Calculated properties

1. NaLaTi2O6 [I-42m]: DFT (PBE) energy of formation -3.0 eV per atom
2. BaSrZr2O6 [Imm2], +1.2% uniaxial strain along [001]: DFT (PBE) longest distance from Ba to its first shell of neighbours 3.302 Å, mean transverse strain -0.322 %
3. InGaAlN3 [Cc], +0.8% axial strain in the [010] direction: PBE0 calculated band gap 3.4 eV
4. AgAuS [Cmcm]: DFT (PBE) calculated band gap 0.4 eV
5. wurtzite GaP [P63mc], +1% biaxial strain in the (0001) plane: HSE06@PBE calculated smallest direct gap 1.849 eV [experiment: GaP (P63mc): band gap = 2.19 eV (nanostructure, film, 10 K, photoluminescence excitation)]
6. AgCu4NiSn2 [R3m]: PET-OMat-S (machine-learned potential) volume 15 Å³ per atom
7. FeZn5O6 [Cm]: DFT (r2SCAN) calculated band gap 0.0 eV
8. TiN: MS2 volume 9 Å³ per atom [experiment: volume = 9.51 Å³/atom (diffraction)]
9. Ba2SnTiO6 [P4/mmm], +0.8% isotropic strain within the (001) plane: PET-OMAD-S (machine-learned potential) energy relative to the unstrained cell 1.646 meV/atom, mean in-plane stress, positive in tension 2.434 GPa
10. Ge: GFN1-xTB (tight binding) shear modulus (Hill average) 32.38 GPa, Young's modulus (Hill average) 84.04 GPa, elastic constant C11 103.3 GPa, elastic constant C12 52.18 GPa, elastic constant C44 37.92 GPa, Poisson's ratio (Hill average) 0.298 [experiment: shear modulus = 55.7 GPa (isotropic average), Young's modulus = 130 GPa, C11 = 126 GPa (diamond structure, 298 K), C12 = 48.3 GPa (single crystal, 298 K, adiabatic), C44 = 67 GPa (diamond, single crystal), Poisson's ratio = 0.207 (isotropic average of measured elastic constants)]
11. ordered AlP0.5As0.5 [P-4m2], +2% axial strain in the [110] direction: HSE06@PBE calculated smallest direct gap 2.056 eV
12. Sn3Se2Te [I4/mmm], -1% isotropic strain within the (100) plane: DFT (PBEsol) energy relative to the unstrained cell 1.553 meV/atom, mean in-plane stress, positive in tension -0.823 GPa